Cs2Zn3N2Se in No. 191 | PBE | formation enthalpy: -0.18 eV per atom
HfZrWC in P-6m2 | LAK (remark: doubtful: it includes the strain energy of another functional's geometry) | formation enthalpy: -0.20 eV per atom
AuAlSb4O12 in No. 10 | SevenNet-l3i5 (machine-learned potential) | formation enthalpy: -1.28 eV per atom
Pd3Cu3Sn2 in R-3m | PBE | formation enthalpy: -0.22 eV per atom
Sn2SiGe3 in No. 8 | PET-OMat-S (machine-learned potential) | formation enthalpy: 0.07 eV per atom
Zr2SSe2Te in No. 156 | LDA (remark: doubtful: it includes the strain energy of another functional's geometry) | formation enthalpy: -1.17 eV per atom
MoCoAl2 in No. 123 | PBE | formation enthalpy: -0.33 eV per atom
MoHf2C3 in No. 186 | r2SCAN (remark: doubtful: it includes the strain energy of another functional's geometry) | formation enthalpy: -0.25 eV per atom
Ge3Si3N8 in C2 | PBEsol | formation enthalpy: -0.66 eV per atom
Hf2S3Se in No. 44 | optB88-vdW (remark: doubtful: it includes the strain energy of another functional's geometry) | formation enthalpy: -1.68 eV per atom
InGa2Sb3 in No. 8, ordered, space group Cm, 50% unlike pairs | PBEsol | formation enthalpy: -0.09 eV per atom
Ni3Sn in Fm-3m | r2SCAN | formation enthalpy: -0.08 eV per atom [measured: Ni3Sn (P63/mmc): formation enthalpy = -93.8 kJ/mol]
MgZrInC in No. 187 | rev-vdW-DF2 (remark: doubtful: it includes the strain energy of another functional's geometry) | formation enthalpy: -0.27 eV per atom
ZrMoSe2Te2 in No. 156 | PBE+D3(BJ) | formation enthalpy: -0.67 eV per atom
Na2CoNiF6 in C2 | PBE+U | formation enthalpy: -2.57 eV per atom
Ag3In4 in No. 139 | PBEsol | formation enthalpy: 0.02 eV per atom
Ti4Al2CP in P-3m1 | PBE (remark: doubtful: it includes the strain energy of another functional's geometry) | formation enthalpy: -0.68 eV per atom
MgZn5O6 in No. 156 | r2SCAN (remark: doubtful: it includes the strain energy of another functional's geometry) | formation enthalpy: -1.87 eV per atom
Al4AsN3 in No. 215 | PBE+D3(BJ) (remark: doubtful: it includes the strain energy of another functional's geometry) | formation enthalpy: -0.87 eV per atom
AuHg3 in Pm-3n | PBE | formation enthalpy: 0.13 eV per atom
double perovskite Ba2ScNbO6 | PBE+D3(BJ) | formation enthalpy: -3.21 eV per atom
TiTaNbC3 in No. 6 | PBEsol | formation enthalpy: -0.78 eV per atom
WReS2Te2 in No. 187 | r2SCAN+D3(BJ) | formation enthalpy: -0.21 eV per atom
In6N3P2As in No. 156 | r2SCAN | formation enthalpy: -0.05 eV per atom
GaAlO3 in No. 161 | rSCAN (remark: doubtful: it includes the strain energy of another functional's geometry) | formation enthalpy: -2.74 eV per atom
BAl3As4 in P-43m | PBE (remark: doubtful: it includes the strain energy of another functional's geometry) | formation enthalpy: -0.23 eV per atom
Ta4AlTe4Se4 in No. 216 | PET-MAD-S 1.6 (machine-learned potential) | formation enthalpy: -0.72 eV per atom
NaFeMo2O8 in No. 15 | PBE+U | formation enthalpy: -2.04 eV per atom
K2SbNbO6 in No. 225 | PBEsol | formation enthalpy: -2.17 eV per atom
Fe3B in No. 63 | PET-OMat-S (machine-learned potential) | formation enthalpy: -0.21 eV per atom
TaNbAl6 in No. 5 | PBEsol | formation enthalpy: -0.38 eV per atom
Zn2HfSiO6 in No. 146 | MACE-MPA-0 (machine-learned potential) | formation enthalpy: -2.49 eV per atom